crystal	symmetry	case	theory	remark	highest Γ-point phonon frequency [1/cm]	experimental value
3R-MoS2	-	+1.5% (0001) biaxial strain	GFN1-xTB (tight binding)	doubtful: it relaxed to a cell whose proportions differ from the given one's by over 8%; without LO-TO splitting	394	unstrained MoS2 (P63/mmc): highest zone-centre phonon 470 cm⁻¹ (300 K, infrared reflectivity)
In2ScAlN4	Cm	-	PET-MAD-S 1.6 (machine-learned potential)	without LO-TO splitting	664	-
InGaN2	No. 115	-	GFN1-xTB (tight binding)	without LO-TO splitting	437	-
high quartz (SiO2)	-	+1.5% (0001) biaxial strain	non-SCC DFTB (tight binding)	without LO-TO splitting	1197	unstrained SiO2 (P42/mnm): highest zone-centre phonon 966.2 cm⁻¹ (Raman)
Ge5C3	No. 215	-	BLYP	without LO-TO splitting	566	-
Rb2Mg2SbBi	No. 99	-1% uniaxial deformation along [001]	PET-MAD-S 1.6 (machine-learned potential)	without LO-TO splitting	256	-
Ga2PAs	No. 115	-	r²SCAN	without LO-TO splitting	366	-
SiPN3	No. 38	-	PBE	without LO-TO splitting	1104	-
NiAs-type NbS	-	+1% (0001) biaxial strain	CHGNet 0.3.0 (machine-learned potential)	without LO-TO splitting	231	-
HfSi2C3	No. 36	-	PET-OMAD-S (machine-learned potential)	without LO-TO splitting	826	-
cubic perovskite PbSnO3	-	-	PBEsol	without LO-TO splitting	677	-
Mg2ZrGeO6	No. 146	-	SevenNet-0 (machine-learned potential)	without LO-TO splitting	649	-